DFT results

## WSeTe, sheet, two layers, parallel, Te over a hollow
PW91 results
remark: doubtful
VBM depth below vacuum: 5.2 eV

## trigonal AuTi (P-3m1), 2 + 2 superlattice
EAM (force field) results
remark: doubtful: it relaxed to a cell whose proportions differ from the given one's by over 8%
cell volume per atom: 18 Å3/atom
measured: AuTi (Pm-3m): volume = 17.23 Å³/atom (diffraction)

## orthorhombic AlGaHf₄Pt₂ (Pmmm), 1 + 1 superlattice
r²SCAN results
calculated electronic band gap: 0.0 eV

## monoclinic S₂Se₂SnTa (Pm), 1 + 1 superlattice
PBE+D3(BJ) results
N(E) within ~0.4 eV of EF: 0.320 states/eV per atom

## trigonal Al₂As₂GaN₂Sb (P3m1), 1 + 1 superlattice
PBE results
N(E) within ~0.4 eV of EF: 0.141 states/eV per atom

## Al2VSbO8 (P3m1), 1 + 1 superlattice
PET-OMat-S (machine-learned potential) results
highest Gamma-point phonon wavenumber of the calculated cell: 1060 1/cm

## In2AlGaSb4 (R3m), 1 + 1 superlattice
PET-OMat-S (machine-learned potential) results
E_f: -0.1 eV per atom

## tetragonal NbSbTe₈ (P4/m), 2 + 2 superlattice
PBE results
volumetric mass density: 6.244 g/cm3
mean NN distance: 2.924 Å
lattice constant a: 6.560 Å
lattice constant c: 15.27 Å
mean nearest-neighbour (NN) distance of niobium for a coordination number of 8: 2.915 Å
mean nearest-neighbour (NN) distance of antimony for a coordination number of 8: 3.221 Å